Computed values

| Crystal | Symmetry | System | Theory | Result | experiment |
|---|---|---|---|---|---|
| NaIr₂ intermetallic | Fd3̄m | - | HSE06 | bulk modulus 172 GPa | - |
| CdSn3Se4 | Pm-3m | - | PET-OMAD-S (machine-learned potential) | formation energy -0.44 eV atom⁻¹ | - |
| lanthanum cobalt hydride LaCoH₆ | R3̄m | -1% equibiaxial strain in (0001) | PBEsol | cell volume per atom 7.9 A^3/atom | - |
| scandium aluminum nitride ScAl₅N₆ | P3m1 | +3% equibiaxial strain in (0001) | optB88-vdW | computed lowest direct bandgap 3.140 eV | - |
| V₅Pd intermetallic | Cmmm | - | PBEsol | lowest zone-center optical phonon frequency (negative if imaginary) 141.4 cm^-1 | - |
| MgZnSeTe | R3m | - | LDA | CBM effective mass 0.12 m₀ | - |
| aluminum gallium oxide Al₃GaO₄ | P1 | uniaxially strained by +1.2% along [001] | SCAN+rVV10 | cell volume per atom 14.7 A^3/atom | - |
| ZrTaSi | I4/mmm | - | r2SCAN | cell volume per atom 18.1 A^3/atom | - |
| CaHgCl2 | R-3m | +1.12% shear strain between [0001] and [11-20] | PET-OMat-S (machine-learned potential) | ΔE vs. the undeformed cell 0.000 meV atom⁻¹ | - |
| Mg3Sb2 | P-3m1 | +1.5% uniaxial strain along [0001] | PBEsol | cell volume per atom 26.0 A^3/atom | unstrained Mg3Sb2 (P-3m1): volume = 26.18 Å³/atom (diffraction) |
| ZnSiSbAs | I212121 | - | PBEsol | formation energy -0.03 eV atom⁻¹ | - |
| Y₂VAsO₈ | I4̄m2 | - | PET-OMAD-S (machine-learned potential) | S-wave velocity of the polycrystalline material 3.431 km s⁻¹; Debye temperature derived from elastic moduli 484.6 K | - |